KCl₃ (R3̄m) by GW (G₀W₀@PBE) -> theoretical energy band gap 5.73 eV
Li₂SnGeS₄ (Cm) by r2SCAN -> effective mass of electrons 0.50 mₑ
RbScS₂ (P6₃/mmc), at the lattice parameters of CsScS₂ by DD-PBE0 -> theoretical smallest valence-to-conduction band gap at the same k-point 3.691 eV
La₂RhAl₄Ge₂ (I4/mmm) by AM05 -> DOS within ~0.2 eV of EF 0.472 states/eV per atom
PdCu₂Al₃ (P4/mmm), (001) biaxial strain, ε = -1.6% by r²SCAN-L -> DOS within ~0.2 eV of EF 0.222 states/eV per atom, half-trace of the in-plane stress tensor (compression negative) -0.277 GPa
C₆H₆IP (P2₁/m), ε_[010] = -1.6%, uniaxial by rVV10 -> atomic volume 13.0 Å^3/atom
Zr₂Ni₄GaSb (P3̄m1) by r²SCAN+rVV10 -> DOS within ~0.2 eV of EF 0.505 states/eV per atom
Ge₈H₁₉AlCl₂N₂ (P2₁) by vdW-DF3-opt2 -> direction-averaged hole mass mh (harmonic mean) 2.370 mₑ
In₂B₄PSb₅ (P3m1), (0001) biaxial strain, ε = -0.75% by r²SCAN+rVV10 -> DOS within ~0.4 eV of EF 0.303 states/eV per atom, half-trace of the in-plane stress tensor (compression negative) -0.054 GPa
PtInGa (P4/nmm) by vdW-DF-cx -> DOS within ~0.2 eV of EF 0.407 states/eV per atom
Zr₄Rh₄SbAs₃ (P4̄3m), uniaxial [001] strain of -2.25%, laterally clamped by OFR2 (remark: doubtful) -> effective mass of electrons 0.36 mₑ
Ni2SiO4 (Fd-3m), at 5 GPa by HSE06 -> atomic volume 9.1 Å^3/atom; vs expt.: Ni2SiO4 (Fd-3m) at ambient pressure: volume 9.30 Å³/atom (296 K, diffraction)